Computed values

Formula & Symmetry & Case & Functional & Remark & Result & lab value \\
\hline
AgAlTe$_2$ (silver aluminum telluride) & I$\bar{4}$2d, #122 & biaxially strained by +1.5% in the (100) plane & r²SCAN & - & theoretical direct band gap 1.632 eV & unstrained AgAlTe2 (I-42d): band gap = 2.27 eV (300 K, room-temperature measurement quoted from Tell et al.) \\
C10H6B2F4N4 & C2/m & at 6 GPa & HISS & - & theoretical direct band gap 5.208 eV; hole conductivity effective mass (directional harmonic mean) 4.339 m_0 & - \\
pseudobrookite-type aluminum titanate & - & - & TASK & - & theoretical direct band gap 4.073 eV & - \\
CN & Pnnm, #58 & - & HSE12s & - & theoretical direct band gap 6.418 eV; hole conductivity effective mass (directional harmonic mean) 0.589 m_0 & - \\
AsCl3 & R-3 & at 6 GPa & B1WC & - & theoretical direct band gap 4.447 eV & - \\
SrCaP4O8 & Cm & - & HSE06+D3(BJ) & - & theoretical direct band gap 4.791 eV; median photon energy of the optical transitions 9.650 eV & - \\
C$_{14}$H$_4$Se$_{12}$ & P$\bar{1}$, #2 & - & r²SCAN+D3(BJ) & - & theoretical direct band gap 1.097 eV & - \\
Ge$_2$TiSe$_2$Te$_2$ & C2/m, #12 & keeping the Ge$_2$SnSe$_2$Te$_2$ lattice & HSE & doubtful: a control may not isolate what it is meant to, or may not be quite as described & theoretical direct band gap 0.601 eV & - \\
NaLiGeTeO6 & R3 & +2% biaxial strain in the (0001) plane, other dimensions held & evGW0@r²SCAN & - & theoretical direct band gap 6.351 eV & - \\
C$_{14}$H$_{30}$Cl$_2$N$_4$O$_8$ & P1, #1 & under 3 GPa pressure & HSE06+D3(BJ) & - & theoretical direct band gap 6.313 eV & - \\
S (sulfur) & P3$_2$21, #154 & biaxially strained by +4.5% in the (11$\bar{2}$0) plane & evGW@r²SCAN & - & theoretical direct band gap 4.311 eV & - \\
C$_3$H$_{12}$GaN & R3m, #160 & - & r²SCAN & - & theoretical direct band gap 6.183 eV & - \\
SnPtS$_2$Te$_2$ & Imm2, #44 & - & HSE & doubtful & theoretical direct band gap 0.272 eV & - \\
Pb$_4$Mg$_2$Se$_5$Te & P$\bar{3}$m1, #164 & - & B3LYP & - & theoretical direct band gap 1.495 eV & - \\
Li$_6$AsSb & P$\bar{6}$m2, #187 & - & r²SCAN & - & theoretical direct band gap 2.041 eV & - \\
Pb$_2$SnSTe$_2$ & I4/mmm, #139 & under 1.5 GPa pressure & HSE & - & theoretical direct band gap 0.458 eV & - \\